DFT results

We ran GGA-PBEsol on Cd4SnSe5 (I4/mmm) (+2% uniaxial strain along [110], other dimensions held) (remark: without LO-TO splitting) and found that its highest-frequency Γ mode without LO–TO splitting is 162 cm⁻¹.

We ran optB88-vdW on NbPSe (#71) (remark: without LO-TO splitting) and found that its highest-frequency Γ mode without LO–TO splitting is 339 cm⁻¹.

We ran SG4 on TiVMoCo (F-43m) (remark: without LO-TO splitting) and found that its highest-frequency Γ mode without LO–TO splitting is 271 cm⁻¹.

When CsCuC2 (#123) is calculated with GGA-PBEsol (remark: without LO-TO splitting), the highest-frequency Γ mode without LO–TO splitting is 1953 cm⁻¹. Measurements on CsCuC2 (P42/mmc) find a highest zone-centre phonon of 1945 cm⁻¹ (powder, Raman).

We ran HSE06 hybrid DFT on Ni2AgAu (#10) (remark: doubtful: the cell isn't fully relaxed; without LO-TO splitting) and found that its highest-frequency Γ mode without LO–TO splitting is 215 cm⁻¹.

When Pt5Ge (#12) is calculated with MACE-MPA-0 (machine-learned potential) (remark: without LO-TO splitting), the highest-frequency Γ mode without LO–TO splitting is 222 cm⁻¹.

When Al2TeS (#160) (at the lattice parameters of Ga2TeS) is calculated with HSE06 hybrid DFT (remark: without LO-TO splitting), the highest-frequency Γ mode without LO–TO splitting is 331 cm⁻¹.

When AuAlSe2 (#84) is calculated with DFT-LDA (remark: without LO-TO splitting), the highest-frequency Γ mode without LO–TO splitting is 424 cm⁻¹.

When Si2SnGe (#9) is calculated with SevenNet-0 (machine-learned potential) (remark: without LO-TO splitting), the highest-frequency Γ mode without LO–TO splitting is 430 cm⁻¹.

We ran HSE06 hybrid DFT on YCo (#63) (at the lattice parameters of YGe) (remark: doubtful; without LO-TO splitting) and found that its highest-frequency Γ mode without LO–TO splitting is 271 cm⁻¹.

We ran MACE-MPA-0 (machine-learned potential) on TaVFe4Ga2 (#139) (remark: without LO-TO splitting) and found that its highest-frequency Γ mode without LO–TO splitting is 264 cm⁻¹.

When Ga5PAsSb3 (#160) is calculated with PET-OMat-S (machine-learned potential) (remark: without LO-TO splitting), the highest-frequency Γ mode without LO–TO splitting is 328 cm⁻¹.

When SrMgPd2 (#166) is calculated with MACE-MPA-0 (machine-learned potential) (remark: without LO-TO splitting), the highest-frequency Γ mode without LO–TO splitting is 258 cm⁻¹.

We ran GGA-PBEsol on AuCa (#63) (remark: without LO-TO splitting) and found that its highest-frequency Γ mode without LO–TO splitting is 194 cm⁻¹.

When Sr2RhAl (#160) is calculated with PET-OMat-S (machine-learned potential) (remark: without LO-TO splitting), the highest-frequency Γ mode without LO–TO splitting is 309 cm⁻¹.

When TiNbGaAl (Pmmm) (-1% biaxial strain in the (100) plane) is calculated with HSE06 hybrid DFT (remark: without LO-TO splitting), the highest-frequency Γ mode without LO–TO splitting is 336 cm⁻¹.

When Al2Tl2SSe3 (#156) ((0001) plane strained biaxially by -3%, remaining dimensions unchanged) is calculated with PET-OMat-S (machine-learned potential) (remark: without LO-TO splitting), the highest-frequency Γ mode without LO–TO splitting is 395 cm⁻¹.

When Na2SnAs2 (P-3m1) is calculated with PET-OMat-S (machine-learned potential) (remark: without LO-TO splitting), the highest-frequency Γ mode without LO–TO splitting is 183 cm⁻¹.

We ran PET-OMat-S (machine-learned potential) on CrCo8 (I4/mmm) (remark: without LO-TO splitting) and found that its highest-frequency Γ mode without LO–TO splitting is 239 cm⁻¹.

We ran GGA-PBEsol on WRuCu2 (#38) (remark: without LO-TO splitting) and found that its highest-frequency Γ mode without LO–TO splitting is 266 cm⁻¹.

When Ba2SrBr6 (P-62m) is calculated with vdW-DF3-opt1 (remark: without LO-TO splitting), the highest-frequency Γ mode without LO–TO splitting is 148 cm⁻¹.

When Zn2GeSiAs4 (#121) is calculated with GGA-PBEsol (remark: without LO-TO splitting), the highest-frequency Γ mode without LO–TO splitting is 393 cm⁻¹.

When Ag5Pt (#47) is calculated with DFT-LDA (remark: without LO-TO splitting), the highest-frequency Γ mode without LO–TO splitting is 203 cm⁻¹.

When Hf2Pb (#63) is calculated with GGA-PBEsol (remark: without LO-TO splitting), the highest-frequency Γ mode without LO–TO splitting is 156 cm⁻¹.

We ran SevenNet-l3i5 (machine-learned potential) on Pb5SnS4Se2 (#164) (remark: without LO-TO splitting) and found that its highest-frequency Γ mode without LO–TO splitting is 233 cm⁻¹.

We ran PET-OMat-S (machine-learned potential) on La4SiGeS2 (I-4m2) (remark: without LO-TO splitting) and found that its highest-frequency Γ mode without LO–TO splitting is 225 cm⁻¹.

We ran optB88-vdW on ScRhS (#216) (remark: without LO-TO splitting) and found that its highest-frequency Γ mode without LO–TO splitting is 243 cm⁻¹.

When TaNb4 (#139) is calculated with PET-OMAD-S (machine-learned potential) (remark: without LO-TO splitting), the highest-frequency Γ mode without LO–TO splitting is 197 cm⁻¹.

We ran r2SCAN meta-GGA on SrLaAuS3 (#63) (remark: without LO-TO splitting) and found that its highest-frequency Γ mode without LO–TO splitting is 283 cm⁻¹.

When chalcopyrite CuAlS2 (#122) is calculated with HSE06 hybrid DFT (remark: without LO-TO splitting), the highest-frequency Γ mode without LO–TO splitting is 443 cm⁻¹. In experiments on it, the highest zone-centre phonon is 446 cm⁻¹ (single crystal, 300 K, Raman scattering).

We ran PET-MAD-S 1.6 (machine-learned potential) on In4Sb3P (#8) (remark: without LO-TO splitting) and found that its highest-frequency Γ mode without LO–TO splitting is 281 cm⁻¹.

When MoNi3Al2 (P4/mmm) is calculated with BEEF-vdW (remark: without LO-TO splitting), the highest-frequency Γ mode without LO–TO splitting is 318 cm⁻¹.